Calculated properties

VSnS2Te2 (P3m1, No. 156)
functional: HISS
net moment: 0.22 μB/atom

Ni4LiCu (P2/m, No. 10)
functional: PBEsol+SOC
net moment: 0.26 μB/atom

CrCu3Se4 (P-43m, No. 215)
functional: optB86b-vdW+SOC
net moment: 0.13 μB/atom

SrGdO4 (Cm, No. 8)
functional: r²SCAN
remark: doubtful: the cells may be in different spin or electronic states, so their differences needn't come from the stated change
net moment: 1.00 μB/atom

Cs2FeF5 (P4/mmm, No. 123)
functional: HISS
net moment: 0.00 μB/atom

NiIn2 (Fm-3m, No. 225), on the lattice of AuIn2
functional: GGA-PBEsol
net moment: 0.00 μB/atom

FePt2Rh (I-4m2, No. 119), at 4 GPa
functional: rev-vdW-DF2
net moment: 0.86 μB/atom

CoPt2Fe2 (I4mm)
functional: rev-vdW-DF2
net moment: 1.59 μB/atom

Sr3Fe2O5 (Immm, No. 71), at 6 GPa
functional: vdW-DF-C09
net moment: 0.58 μB/atom

TaIrTiAl (F-43m, No. 216)
functional: vdW-DF-C09
remark: not the ground state
net moment: 0.50 μB/atom

MoFe2Al (Fm-3m, No. 225)
functional: MS2
remark: not the ground state
net moment: 0.23 μB/atom

Fe3Pt2Pd (P4/mmm)
functional: LDA
net moment: 1.60 μB/atom

tetragonal rutile vanadium dioxide, -1% uniaxial strain along [110]
functional: HSE
net moment: 0.33 μB/atom

Na3CrH6 (R-3)
functional: B3PW91
net moment: 0.30 μB/atom

BaSrIrNiO6 (F-43m, No. 216)
functional: vdW-DF-C09
net moment: 0.49 μB/atom

FeAg2Cu (P4/mmm, No. 123)
functional: r2SCAN+rVV10
net moment: 0.76 μB/atom

CrCo2Ni2 (C2/m, No. 12)
functional: PBEsol+SOC
remark: doubtful
net moment: 0.45 μB/atom

nickel disulfide (Pa-3, No. 205), on the lattice of AgS2
functional: LAK
net moment: 0.67 μB/atom

TiAl3-type VPt3
functional: SOGGA11
net moment: 0.00 μB/atom
experiment: saturation moment per atom = 0.025 μB (4.2 K, high-field magnetization to 150 kOe)

CuGeF6 (P-1)
functional: MS-B86bl
net moment: 0.12 μB/atom

Fe9AlZn2 (P-3m1, No. 164)
functional: LDA
net moment: 1.70 μB/atom

Mo2NiGa (F-43m, No. 216), on the lattice of Fe2NiGa
functional: r2SCAN+rVV10
net moment: 0.23 μB/atom

Ca4CoCuAg2N2 (I4/mmm, No. 139)
functional: r2SCAN+rVV10
net moment: 0.15 μB/atom

C15 TaCo2 (Fd-3m, No. 227)
functional: mBEEF
net moment: 0.95 μB/atom